3R-S2W, +2% biaxial strain in the (10-10) plane / rev-vdW-DF2 / mean atomic volume: 19 A^3/atom; vs experimental value: unstrained S2W (R3m): volume = 17.74 Å³/atom (diffraction)
AlGaN8Sc6 in P3m1, #156 / MACE-MPA-0 (machine-learned potential) (remark: doubtful) / mean atomic volume: 13 A^3/atom
PtSi in Pm-3m, #221 / PET-OMat-S (machine-learned potential) / mean atomic volume: 15 A^3/atom; vs experimental value: PtSi (Pnma): volume = 14.79 Å³/atom (diffraction)
ordered Ta0.5Nb0.5C in R-3m, #166, at 3 GPa / DFT (r2SCAN) / mean atomic volume: 11 A^3/atom
MoP4Ta2V in Pm, #6, +2% uniaxial strain along [010] / PET-OMAD-S (machine-learned potential) / mean atomic volume: 15 A^3/atom
In3Ni2Pd in Cmmm, #65 / DFT (PBEsol) / mean atomic volume: 18 A^3/atom
Ti in I4/mmm, #139 / CHGNet 0.3.0 (machine-learned potential) / mean atomic volume: 17 A^3/atom; vs experimental value: Ti (P63/mmc): volume = 17.64 Å³/atom (diffraction)
sphalerite TeZn / DFT-LDA / mean atomic volume: 27 A^3/atom; vs experimental value: volume = 28.22 Å³/atom (diffraction)